Simulation summary

formula, space group, system, functional, remark, result, measured
zinc-blende InSb, F-43m, "(110) surface, 14.1 Å film", r²SCAN, -, ionization potential 4.74 eV, "ionisation energy 4.77 eV (single crystal, (110) face, photoelectric threshold)"
InGa2Al2N5, "Cm, monoclinic", -, PET-OMat-S+D3(BJ) (machine-learned potential), -, polycrystalline longitudinal sound velocity 7.545 km/s; transverse acoustic velocity vT in polycrystalline form 4.290 km/s; θD^el 623.8 K, -
BC8 germanium, -, -, BLYP, -, calculated bandgap 0.00 eV, -
FeNiB2 (010), "Pmn2_1, orthorhombic", d_slab = 10.2 Å, GGA-PBEsol, doubtful, density of states within about 0.2 eV of the Fermi energy 0.654 states/eV per atom, -
Pb3ZrTiSnO9, "Pm, monoclinic", -, LDA, doubtful, direction-averaged hole mass mh (harmonic mean) 0.653 m₀, -
stishovite (silicon(IV) oxide), "P4_2/mnm, tetragonal", "(110) slab, d_slab = 8.9 Å", GGA-PBEsol, -, mean NN distance 1.736 Å; separation of the film's two opposite outermost atomic planes 8.268 Å; minimum nearest-neighbour distance 1.677 Å, -
SnSi2, "I-4m2, tetragonal", "In substitutional on Sn, on 1 of 10 sublattice sites", r²SCAN, -, substitutional energy 0.60 eV, -
LaAlH6, R-3m, "(11-20) surface, 6.4 Å film", HSE06@PBE, -, electron affinity 2.44 eV, -
SnNbVS6, "Cm, monoclinic", "neutral S monovacancy (next to 2 Sn and 1 V), 27 atoms/cell", LDA, -, density of states within about 0.4 eV of the Fermi energy 0.495 states/eV per atom; total spin moment ms of the cell 0.001 Bohr magnetons; highest spin magnetic moment among all atomic sites 0.000 Bohr magnetons, -
InGa5As2Sb4, "P1, triclinic", "neutral Sb monovacancy (site 3 of 4), relative to the pure elements, supercell of 24 atoms", GGA-PBEsol, doubtful: it includes the strain energy of another functional's geometry, E_form 2.28 eV, -
scandium(III) nitride, -, "(001)-oriented film, thickness: approx. 14 Å", GGA-PBE, doubtful: the gap is so narrow that the bands may be crossed or inverted, calculated bandgap 0.02 eV, -
A-lanthanum sesquioxide, -, "N substitutional on O (6-fold site), +1.5% (0001) epitaxial strain, dopant fraction 1/18", HSE, -, calculated HOMO-LUMO gap 2.070 eV; total spin moment ms of the cell 1 Bohr magnetons; highest spin magnetic moment among all atomic sites 0.559 Bohr magnetons, -
4H-CdI2, P63mc, "sheet, 1 layer", PBE+D3(BJ), -, direction-averaged hole mass mh (harmonic mean) 0.725 m₀, -
PdZnAl (110), "F-43m, cubic", d_slab = 4.1 Å, GGA-PBEsol, -, workfunction 4.34 eV, -
WMoS2Se2, "Cm, monoclinic", "2D sheet, 1-layer slab", GGA-PBEsol, -, ionization potential 5.52 eV, -
Zn4Sn2SiGeN8, "P1, triclinic", -, PET-MAD-S 1.6+D3(BJ) (machine-learned potential), -, volume 12.0 Å3/atom, -
TaNb5O15, "P1, triclinic", -, r²SCAN, -, average distance from Nb to its 5 nearest neighbors 1.974 Å, -
millerite (NiS), R3m, "(11-20) surface, 14.1 Å film", LDA, -, calculated bandgap 0.00 eV, "bulk NiS (hexagonal NiAs-type, low-temperature phase, P63/mmc): band gap 0.15 eV (single crystal, optical reflectivity)"
yttrium ruthenate, "Fd-3m, cubic", "neutral O monovacancy (next to 4 Y), 44 atoms/cell", LDA, doubtful, total spin moment ms of the cell 1.024 Bohr magnetons; highest spin magnetic moment among all atomic sites 0.191 Bohr magnetons, -
CdI2-type platinic oxide, -, "2D sheet, 4-layer stack", r2SCAN+D3(BJ), -, electron affinity 5.57 eV, -
ordered Ge0.25Si0.75O2, "P2/m, monoclinic", "Ga substitutional on Si (site 2 of 2), on 1 of 12 sublattice sites", r²SCAN, -, substitutional energy 4.40 eV, -
FePtNi6, "P4/mmm, tetragonal", "neutral Ni monovacancy (next to 8 Ni and 4 Pt), 32 atoms/cell", GGA-PBEsol, -, density of states within about 0.4 eV of the Fermi energy 1.176 states/eV per atom; spin polarization near the Fermi level -50.62 %; total spin moment ms of the cell 27.71 Bohr magnetons; highest spin magnetic moment among all atomic sites 2.795 Bohr magnetons, -
bismuth vanadium tetraoxide, "Pbcn, orthorhombic", "neutral O monovacancy (2-fold site), 48 atoms/cell", HSE, doubtful, calculated largest energy gap near the Fermi level 1.123 eV, -
LaNiGa2 (100), "Cmmm, orthorhombic", d_slab = 4.3 Å, r²SCAN, -, workfunction 3.43 eV, -
Sn2SiGe3N8, "Pm, monoclinic", -, r²SCAN, -, E_form -0.11 eV per atom, -
SnGe2N4, "P2_1/m, monoclinic", "Ga substitutional on Ge (site 1 of 2), on 1 of 12 sublattice sites", PBEsol+D3(BJ), "doubtful: the moment doesn't fit the electron count, so bands are partly filled on this k-mesh", total spin moment ms of the cell 0.560 Bohr magnetons; highest spin magnetic moment among all atomic sites 0.199 Bohr magnetons, -
CaHgF4, Cmmm, "(100) surface, 10.9 Å film", HSE06@PBE, -, calculated bandgap 3.86 eV, -
ZnGeCSe, "I2_12_12_1, orthorhombic", "neutral Cu in an interstitial position, 32 atoms/cell", GGA-PBEsol, -, max. displacement of host atoms 0.131 Å, -
CdZnSSe, P3m1, "(11-20) surface, 8.2 Å film", PBE0@PBE, -, calculated lowest direct band-gap energy E_dir 3.525 eV, "Cd0.5Zn0.5S0.5Se0.5 (wurtzite, P63mc): band gap 2.43 eV (film, 300 K, optical transmission)"
ordered In0.5Ga0.5Sb (010), "Cm, monoclinic", d_slab = 11.6 Å, GGA-PBEsol, -, workfunction 4.29 eV, -
Hg2MnReO6, "Fm-3m, cubic", -, GGA-PBE, not the ground state, ρ 9.907 g/cm^3; mean NN distance 2.100 Å; lattice parameter a 7.910 Å; average distance from Re to its 6 nearest neighbors 1.908 Å; average distance from Mn to its 6 nearest neighbors 2.047 Å, -
Li2AgIn, "F-43m, cubic", -, GGA-PBEsol, -, calculated bandgap 0.00 eV, -